Computed values

monoclinic Fe5Co2 (space group C2/m) by MEAM (force field) → atomic volume 11.5 Å³ per atom
Na3LiTa4O12 (space group R32) by DFT (PBEsol) → atomic volume 11.6 Å³ per atom
monoclinic ordered MgGe0.5Si0.5N2 (space group Pc) by DFT (PBEsol) → atomic volume 11.2 Å³ per atom
monoclinic Ga2AlN3 (space group Cm) by DFT (PBE) → atomic volume 11.4 Å³ per atom
orthorhombic ordered AuBr0.75Cl0.25 (space group Imm2) by PBE+D3(BJ) → atomic volume 27.1 Å³ per atom
Hg4Cd4Se4Te3S (space group Imm2) by DFT (PBE) → atomic volume 32.1 Å³ per atom
Ruddlesden-Popper Ba2PbO4 (space group I4/mmm) by DFT (PBEsol) → atomic volume 17.7 Å³ per atom [measured: volume = 17.53 Å³/atom (diffraction)]
sulvanite Cu3VS4 (space group P-43m) by PET-OMat-S (machine-learned potential) → atomic volume 19.8 Å³ per atom [measured: volume = 19.59 Å³/atom (diffraction)]
BaSrTi2O6 (space group Fm-3m) by WC → atomic volume 12.2 Å³ per atom
B2PN (space group Cm) by SevenNet-0+D3(BJ) (machine-learned potential) → atomic volume 8.2 Å³ per atom
zinc-blende GaSb (space group F-43m) by PET-OMat-S+D3(BJ) (machine-learned potential) → atomic volume 28.8 Å³ per atom
Na6AsPS8 (space group P-4) by PBE+D3 → atomic volume 21.5 Å³ per atom